{"compound": "MnCu3", "space_group": "Cmmm, #65", "system": "+0.75% uniaxial strain along [010]", "method": "SevenNet-0 (machine-learned potential)", "remark": "not the ground state", "volume [Å³ per atom]": 12.4}
{"compound": "AuCuIn8", "space_group": "C222, #21", "method": "PBEsol", "longest distance from Cu to its first shell of neighbours [Å]": 2.735}
{"compound": "RbH8InN4", "space_group": "P4/n, #85", "system": "+1.5% biaxial strain in the (001) plane", "method": "PBE", "calculated band gap [eV]": 2.56}
{"compound": "Ge2CO6", "space_group": "C2", "method": "PBEsol", "volume [Å³ per atom]": 11.1}
{"compound": "Na2Mn2F7", "space_group": "Imm2, #44", "method": "PBE+U", "lattice constant a [Å]": 7.416, "lattice constant b [Å]": 10.66, "lattice constant c [Å]": 7.767}
{"compound": "HfGeZrTiO8", "space_group": "I-4, #82", "system": "+2.4% biaxial strain in the (001) plane", "method": "HSE06", "calculated smallest direct gap [eV]": 4.817}
{"compound": "Ga2AlBAs4", "space_group": "Pm", "system": "-0.75% uniaxial strain along [100]", "method": "MS2", "calculated band gap [eV]": 0.84}
{"compound": "WMoO6", "space_group": "Pmm2", "method": "PBEsol", "lattice constant a [Å]": 3.770, "lattice constant b [Å]": 7.498, "lattice constant c [Å]": 3.945, "density [g/cm³]": 5.597, "mean distance to the nearest neighbour [Å]": 1.820, "shortest distance from O to its first shell of neighbours [Å]": 1.720}
{"compound": "Cs2SnI6", "space_group": "Fm-3m", "measured": "a = 11.653 Å (powder, diffraction)", "method": "PBE", "density [g/cm³]": 4.353, "mean distance to the nearest neighbour [Å]": 3.211, "lattice constant a [Å]": 12.05, "mean distance from the I site to its first shell of neighbours [Å]": 2.911}
{"compound": "IrCoSi2", "space_group": "P2_1, #4", "system": "-2.4% uniaxial strain along [001]", "method": "MACE-MPA-0 (machine-learned potential)", "energy relative to the unstrained cell [meV/atom]": 4.733, "uniaxial stress, positive in tension [GPa]": -5.323}
{"compound": "Ni3Cu3InBi", "space_group": "Pm, #6", "system": "-0.5% biaxial strain in the (001) plane", "method": "PBEsol", "longest distance from In to its first shell of neighbours [Å]": 2.814, "strain normal to the (001) plane [%]": 0.555}
{"compound": "thallium gallium diselenide", "space_group": "P-6m2, #187", "measured": "TlGaSe2 (C2/c): band gap = 1.93 eV", "method": "LAK", "calculated band gap [eV]": 0.41}
{"compound": "GeYGa3Te7", "space_group": "P3m1", "method": "rVV10", "energy of formation [eV per atom]": -0.37}
{"compound": "Ru2Co3AgAl6", "space_group": "P-3m1, #164", "method": "PBEsol", "calculated band gap [eV]": 0.00}
{"compound": "Mg3Al", "space_group": "Pm-3m, #221", "method": "r2SCAN+rVV10", "calculated band gap [eV]": 0.00}
{"compound": "TiNbSi4", "space_group": "F222, #22", "method": "PBE", "remark": "doubtful: it includes the strain energy of another functional's geometry", "energy of formation [eV per atom]": -0.55}
{"compound": "PbZn5STe5", "space_group": "P3m1, #156", "method": "PBEsol", "volume [Å³ per atom]": 28.6}
{"compound": "CuFeC2O6", "space_group": "R-3, #148", "method": "PBE0", "calculated band gap [eV]": 1.30}
{"compound": "BaSrDyTaO6", "space_group": "F-43m, #216", "method": "PBE", "energy of formation [eV per atom]": -3.09}
{"compound": "NiCu3Al4", "space_group": "P4/mmm, #123", "method": "PET-OMat-S (machine-learned potential)", "energy of formation [eV per atom]": -0.30}
{"compound": "hexagonal boron nitride", "system": "+1.8% shear strain between [1-100] and [11-20]", "method": "rev-vdW-DF2", "remark": "doubtful", "hole mass (harmonic mean over directions) [m_e]": 0.960}
{"compound": "Cd3S2Se", "space_group": "P3m1", "method": "PBEsol", "volume [Å³ per atom]": 25.9}
{"compound": "Ca4NSbBr2", "space_group": "I-4m2, #119", "system": "at 3 GPa", "method": "PBEsol", "mean electron mass [electron masses]": 0.37}
{"compound": "epsilon-Ag3Sn", "system": "+4.5% biaxial strain in the (010) plane, other dimensions held", "method": "LDA", "density of states within about 0.2 eV of the Fermi level [states/eV per atom]": 0.289}